Within PBEsol, RuIrNi3Al5 (Cm) is found to have an atomic volume of 13.4 A^3/atom.

ordered PbGe$_{2}$Se$_{0.5}$Te$_{2.5}$ (C2/m) was studied in SevenNet-0 (machine-learned potential), where its Hill shear modulus equals 23.30 GPa, its E$_{VRH}$ equals 57.97 GPa, its polycrystalline Poisson's ratio ν (Hill average) equals 0.244, its longitudinal wave velocity of the polycrystalline aggregate equals 3.207 km s⁻¹, its v$_{t}$ (polycrystal) equals 1.866 km s⁻¹ and its θ$_{D}$ from elastic constants equals 199.7 K.

CF$_{4}$ phase II was studied in LDA, where its atomic volume equals 9.8 A^3/atom. In the lab, it shows a volume of 13.32 Å³/atom (diffraction).

Within LDA, Ni9AuSn2 (P4/mmm) is found to have an electronic density of states near the Fermi level (within about 0.4 eV) of 1.316 states/eV per atom.

Within EAM (force field), Ni$_{2}$Ti$_{3}$Cu$_{3}$Al$_{2}$ (Pm) (remark: without LO-TO splitting) is found to have a highest phonon wavenumber at q = 0 (without LO–TO splitting) of 301 cm⁻¹.

Within HSE06+D3(BJ), C$_{8}$H$_{18}$N$_{2}$Te$_{4}$ (C2/m) (under biaxial strain of +1.5% in the (100) plane) is found to have a theoretical direct band gap of 1.767 eV and a m$_{h}$* (harmonic average over directions) of 1.046 m_0.

ordered Hf$_{0.5}$Zr$_{1.5}$PbAs (P$\bar{3}$m1) (P$\bar{3}$m1 ordering, 17% unlike pairs) was studied in PET-OMat-S (machine-learned potential), where its v$_{t}$ (polycrystal) equals 1.801 km s⁻¹ and its θ$_{D}$ from elastic constants equals 212.2 K.

Within HSE06+D3, Ca$_{2}$PbCl$_{6}$ (P$\bar{3}$1m) (P$\bar{3}$1m ordering, 67% unlike pairs) is found to have a theoretical VBM–CBM gap of 5.10 eV.

Within PET-OMat-S (machine-learned potential), PbHg$_{4}$Te$_{5}$ (I$\bar{4}$m2) is found to have an atomic volume of 39.2 A^3/atom.

Within HSE06, CeY3Rh4P4 (C2) (remark: doubtful: the average over energy may be far from the value at the Fermi level itself, and can even change the other way) is found to have an electronic density of states near the Fermi level (within about 0.4 eV) of 0.439 states/eV per atom.

Ti$_{12}$Cu$_{3}$Ni (I4/mmm) (uniaxial strain ε = +1% along [110]) was studied in r²SCAN, where its mean ε$_{trans}$ equals -0.358 %.

Within DD-RSH-CAM, C$_{5}$H$_{5}$NO$_{3}$S (P2$_{1}$/c) is found to have a theoretical VBM–CBM gap of 6.25 eV.

C$_{28}$H$_{32}$CdO$_{9}$ (C2) was studied in MACE-MPA-0+D3(BJ) (machine-learned potential), where its atomic volume equals 9.8 A^3/atom. In experiments on C28H32CdO9 (C2), the volume is 9.73 Å³/atom (295 K, diffraction).

Within r²SCAN+rVV10, ordered Zr$_{0.5}$Ti$_{0.5}$PdSi (R3m) is found to have a m$_{h}$* (harmonic average over directions) of 0.695 m_0.

ordered Mg$_{0.25}$Cd$_{0.25}$Zn$_{0.5}$O (P3m1) was studied in r²SCAN+rVV10, where its theoretical direct band gap equals 0.946 eV.

Within SevenNet-l3i5 (machine-learned potential), ordered TiS$_{0.8}$Se$_{1.2}$ (C2/m) (C2/m ordering, 23% unlike pairs) (remark: doubtful: it includes the strain energy of another functional's geometry) is found to have a relative energy vs. the C2/m ordering with 53% heteroatomic pairs of 0.797 meV atom⁻¹.